Q: What does SCAN give for Cu3Au-type PdAu₃?
A: The average volume per atom is 16.5 Å³/atom.

Task: estimate the r2SCAN+rVV10, corrected for spin-orbit coupling result for tetragonal Tl₂CdSnSe₄ [I4̄2m].
Answer: formation energy per atom -0.52 eV atom⁻¹

Task: estimate the PET-MAD (a learned potential that was trained on r2SCAN), at its own relaxed structure and not DFT's result for antifluorite Mg₂Pb.
Answer: formation energy per atom -0.17 eV atom⁻¹
Experiment gives it a formation enthalpy of -52.7 kJ/mol (fluorite, 298 K).

Task: estimate the LAK result for HfRh [Pm-3m].
Answer: average volume per atom 17.9 Å³/atom
In the lab, HfRh (Pm-3m) shows a volume of 16.80 Å³/atom (diffraction).

Task: estimate the revPBE result for tetragonal Tl₂TeBr₆ [P4/mnc] (remark: it relaxed far from the starting structure).
Answer: formation energy per atom -0.64 eV atom⁻¹

Task: estimate the r2SCAN+D3 result for orthorhombic SmAlO₃ [Pnma] (remark: 4f levels left out).
Answer: calculated direct gap Eg^dir 5.13 eV

Q: What does r2SCAN give for orthorhombic BaHgS₂ [Pmc2₁]?
A: The average volume per atom is 28.5 Å³/atom.
In experiments on it, the volume is 27.86 Å³/atom (296 K, diffraction).

Q: What does SCAN give for cubic ScRh₃ [Pm3̄m]?
A: The average volume per atom is 14.6 Å³/atom.
In the lab, ScRh3 (Pm-3m) shows a volume of 14.93 Å³/atom (diffraction).

Q: What does BEEF-vdW give for hexagonal CsTi₃Bi₅ [P6/mmm]?
A: The lattice parameter a is 5.862 Å and the c-axis length is 10.003 Å.

Task: estimate the r2SCAN result for zinc-blende GaP [F4̄3m].
Answer: lattice parameter a 5.451 Å
Experimentally, it has a = 5.451 Å (zincblende, 300 K).

Task: estimate the r2SCAN+D3 result for hexagonal NbAu₂ [P6/mmm].
Answer: lattice parameter a 4.637 Å and c-axis length 2.729 Å
Measurements on it find a = 4.61, c = 2.72 Å (diffraction).

Q: What does HSE06 give for cubic Bi₁₂GeO₂₀ [I23]?
A: The bulk modulus B0 is 57 GPa.
When it is measured, the bulk modulus is 63.3 GPa.

Q: What does B3LYP give for wurtz-stannite Li₂CdGeS₄?
A: The calculated band gap is 3.57 eV.
Measurements on Li2CdGeS4 (Pmn21) find a band gap of 3.15 eV.

Task: estimate the AFQMC, under hydrostatic pressure result for diamond cubic Si [Fd3̄m] (at the r2SCAN geometry) (remark: in a supercell of 8 atoms, carried to the infinite crystal by the RPA).
Answer: bulk modulus B0 101 GPa
When it is measured, the bulk modulus is 99 GPa (experimental reference value).

Task: estimate the PBE+D3 result for orthorhombic CsTmZnTe₃ [Cmcm].
Answer: lattice parameter a 4.324 Å, lattice parameter b 16.725 Å and c-axis length 11.442 Å
As measured, it has a = 4.347, b = 16.712, c = 11.516 Å (153 K, diffraction, on the paper's own axes).

Q: What does G₀W₀@HSE06 give for orthorhombic CsLu₇Se₁₁ [Cmce] (using the r2SCAN-rVV10 relaxed structure)?
A: The calculated band gap is 2.98 eV.

Q: What does vdW-DF-cx give for ZrAu2 [I4/mmm]?
A: The average volume per atom is 18.4 Å³/atom.

Task: estimate the r2SCAN+D3 result for tetragonal NdAlGe [I4₁md].
Answer: lattice parameter a 4.241 Å and c-axis length 14.613 Å
When NdAlGe (I41md) is measured, a = 4.231, c = 14.636 Å (tetragonal LaPtSi type, 173 K, single crystal x-ray diffraction).

Task: estimate the PBEsol result for 2H-WSe₂.
Answer: average volume per atom 20.4 Å³/atom
In the lab, WSe2 (P63/mmc) shows a volume of 20.15 Å³/atom (diffraction).

Task: estimate the revPBE+D3 result for corundum-type Mg₄Ta₂O₉.
Answer: high-frequency dielectric constant ε∞ 3.79

Q: What does TASK give for Re4Si7 [Cm] (on the r2SCAN structure)?
A: The calculated band gap is 0.10 eV.
Experiment gives ReSi1.75 (alloy) a band gap of 0.16 eV (single crystal, thermal gap from resistivity slope above 300 K, current along a, intrinsic resistivity).

Q: What does PBE give for monoclinic Tl₂Te [C2/c]?
A: The lattice parameter a is 16.271 Å, the lattice parameter b is 9.199 Å, the c-axis length is 32.271 Å and the angle β between lattice vectors a and c is 98.54 degrees.

Task: estimate the RPBE result for cubic GaMo₄S₈.
Answer: average volume per atom 18.7 Å³/atom
In experiments on it, the volume is 17.77 Å³/atom (diffraction).

Q: What does LDA give for huntite-type GdFe₃(BO₃)₄?
A: The lattice parameter a is 9.467 Å and the c-axis length is 7.424 Å.
As measured, GdFe3(BO3)4 (R32) has a = 9.52, c = 7.544 Å (trigonal huntite type, single crystal, 293 K, hexagonal setting, single-crystal X-ray diffraction).